compound	space group	case	theory	remark	result	observed
(0001) hexagonal Au3Cu surface	P63/mmc	11.7 Å film	r²SCAN+SOC	-	work function 5.2 eV	-
monoclinic CdMg2S4Zn	Cm	-	MS-B86bl	-	formation energy -1.0 eV/atom	-
(100) monoclinic AgSbSe3 surface	C2/m	13.6 Å film	MS1	-	work function 5.2 eV	-
tetragonal Al4Ga2LaPd	P4/mmm	-	rMS-RPBEl	doubtful	density of states within about 0.4 eV of the Fermi level 0.224 states/eV per atom	-
(100) tetragonal IrPt surface	P4/nmm	5.5 Å film	vdW-DF3-opt2	-	density of states within about 0.2 eV of the Fermi level 1.129 states/eV per atom	-
monoclinic CHf4N3	C2/m	-	WC	-	density of states within about 0.4 eV of the Fermi level 0.261 states/eV per atom	-
tetragonal LaPd4Sn2	P42/mnm	-	DFT-PBEsol	without LO-TO splitting	highest zone-center phonon frequency 213 cm-1	-
(11-20) rhombohedral Co3Cu5 surface	R-3m	6.2 Å film	DFT-PBEsol	-	work function 4.6 eV	-
orthorhombic IrRh2W	Amm2	-	vdW-DF-cx	-	density of states within about 0.4 eV of the Fermi level 0.677 states/eV per atom	-
(010) monoclinic Cl2CsFHg surface	P21/m	11.2 Å film	DFT (LDA)	-	electron affinity 3.8 eV	-
triclinic AlCu4Ga3Se2Te6	P1	-	DFT-HSE06	-	theoretical band gap 0.7 eV	-
pyrite-type MgO2	-	-	DFT-HSE06	-	theoretical widest gap near the Fermi level 6.558 eV; theoretical gap between filled and empty levels 6.558 eV	MgO2 (Pa-3): optical gap 4.41 eV (nanostructure, UV-Vis absorption)